DFT results

BaSrAl7Ge [P4mm] | PET-OMat-S (machine-learned potential) | lowest optical phonon at the zone centre (negative if imaginary): 41.97 cm⁻¹
SiGe [P3m1] | RPBE (remark: doubtful: it includes the strain energy of another functional's geometry) | formation energy: 0.0 eV/atom
TiTaNbRu3 [Amm2], -2.4% biaxial strain in the (010) plane | GGA-PBEsol | density of states within about 0.2 eV of the Fermi level: 0.812 states/eV per atom | energy relative to the unstrained cell: 21.78 meV/atom | mean in-plane stress, positive in tension: -9.434 GPa
Ir3Fe [Pm-3m] | PET-OMat-S (machine-learned potential) (remark: not the ground state) | bulk modulus: 149 GPa
Sn2Hf2S7Se [Cm] | r²SCAN | formation energy: -1.1 eV/atom
silicon(IV) oxide [P6_322], pressure: 6 GPa | PBEsol+D3(BJ) | volume: 13 Å³/atom [expt.: SiO2 (P3121) at ambient pressure: volume 12.62 Å³/atom (diffraction)]
ScPb2TaO6 [Pmm2], +1% biaxial strain in the (001) plane | CHGNet 0.3.0 (machine-learned potential) | energy relative to the unstrained cell: 1.936 meV/atom | mean in-plane stress, positive in tension: 2.131 GPa
zincblende aluminum monophosphide [F-43m], in the unit cell of GaP | HSE | calculated smallest direct gap: 4.374 eV [expt.: unstrained AlP (zincblende, F-43m): smallest direct gap 3.58 eV (300 K)]
GaYN2 [R3m] | WC | hole mass (harmonic mean over directions): 2.274 m_e
Zn2Ca3SrN4 [Amm2] | LAK | calculated smallest direct gap: 1.286 eV
NbMoN2 [P3m1], pressure: 10 GPa | GGA-PBEsol | density of states within about 0.4 eV of the Fermi level: 0.565 states/eV per atom
PtHfSSe3 [P3m1] | PBE+D3(BJ) | formation energy: -0.9 eV/atom